Computed values

Task: estimate the Stillinger-Weber (force field) result for Cd2SeTe (space group R3m).
Answer: mean atomic volume 30.7 Å^3/atom

Q: What does DFT-PBEsol give for tetragonal BaFe$_2$P$_2$ (space group No. 139) (at 5 GPa)?
A: The mean atomic volume is 16.6 Å^3/atom.
When BaFe2P2 (I4/mmm) at ambient pressure is measured, the volume is 18.35 Å³/atom (diffraction).

Q: What does DFT-PBE give for InGaAl2P4 (space group Pm) (remark: doubtful: the cell isn't fully relaxed)?
A: The mean atomic volume is 22.2 Å^3/atom.

Task: estimate the PET-MAD-S 1.6 (machine-learned potential) result for tetragonal GePb$_3$ (space group No. 115).
Answer: mean atomic volume 36.6 Å^3/atom

Q: What does DFT-r2SCAN give for tetragonal KCu$_4$Se$_3$ (space group No. 123) (-1.2% uniaxial strain along [100])?
A: The mean atomic volume is 19.3 Å^3/atom.

Q: What does PW91 give for Ru5Cu2Al3 (space group P2/m) (at 15 GPa)?
A: The mean atomic volume is 12.6 Å^3/atom.

Task: estimate the DFT-PBEsol result for tetragonal NbZrO$_4$ (space group No. 115) (+1.2% biaxial strain in the (001) plane).
Answer: mean atomic volume 10.9 Å^3/atom

Task: estimate the DFT-PBE result for MnP-type iron arsenide (space group No. 62) (at 10 GPa).
Answer: mean atomic volume 12.7 Å^3/atom
Experiment gives FeAs (Pnma) at ambient pressure a volume of 13.82 Å³/atom (diffraction).